DFT results

According to GGA-PBE, Sn2ZrBa3O9 (No. 123) ((001) in-plane biaxial strain of +2.4%) has a cell volume per atom of 15.3 Å3/atom.

According to CHGNet 0.3.0 (machine-learned potential), VO2(B) (C2/m) (at 3 GPa) has a cell volume per atom of 11.8 Å3/atom. In the lab, VO2 (C2/m) at ambient pressure shows a volume of 11.42 Å³/atom (diffraction).

At the PET-OMat-S (machine-learned potential) level, Zr5HfN6 (No. 187) ((11-20) in-plane biaxial strain of -2.4%) shows a cell volume per atom of 11.7 Å3/atom.

At the MACE-MPA-0 (machine-learned potential) level, orthorhombic perovskite sodium antimonate (initial space group Pna21) shows a cell volume per atom of 11.7 Å3/atom. When it is measured, the volume is 11.21 Å³/atom (diffraction).

According to LDA, Zn2PF (No. 187) has a cell volume per atom of 16.0 Å3/atom.

At the PET-MAD-S 1.6 (machine-learned potential) level, ZrHfSrBaO6 (No. 166) (under uniaxial strain of -1% in the [1-100] direction) shows a cell volume per atom of 14.3 Å3/atom.

At the GGA-PBE level, Sn4GeS3Te2 (No. 160) ((0001) in-plane biaxial strain of +1%) shows a cell volume per atom of 27.4 Å3/atom.

At the PET-OMAD-S+D3(BJ) (machine-learned potential) level, germanium dioxide (GeO2) (No. 56) ((001) in-plane biaxial strain of +3%) shows a cell volume per atom of 16.2 Å3/atom. Experimentally, unstrained GeO2 (P42/mnm) has a volume of 9.26 Å³/atom (diffraction).

According to LDA, TiAlGeN (No. 187) (under an applied pressure of 6 GPa) has a cell volume per atom of 14.0 Å3/atom.

At the PET-MAD-S 1.6 (machine-learned potential) level, HfGeZr2O8 (No. 1) (under uniaxial strain of -0.75% in the [100] direction) shows a cell volume per atom of 11.2 Å3/atom.

At the PET-OMAD-S (machine-learned potential) level, GaIn2As2Sb (No. 156) shows a cell volume per atom of 28.5 Å3/atom.

At the GGA-PBEsol level, InAl5As3P3 (No. 1) (under uniaxial strain of +2.4% in the [100] direction) shows a cell volume per atom of 22.6 Å3/atom.

At the RPBE level, SnSi2 (P3m1) shows a cell volume per atom of 26.1 Å3/atom.

At the GGA-PBEsol level, Al7CuRu8 (No. 139) shows a cell volume per atom of 13.1 Å3/atom.

According to Tersoff (force field), SiGe (P3m1) (+2% biaxial strain in the (10-10) plane) has a cell volume per atom of 21.9 Å3/atom.

At the PET-OMat-S (machine-learned potential) level, AlRu2Mo (No. 225) (under an applied pressure of 3 GPa) shows a cell volume per atom of 14.1 Å3/atom.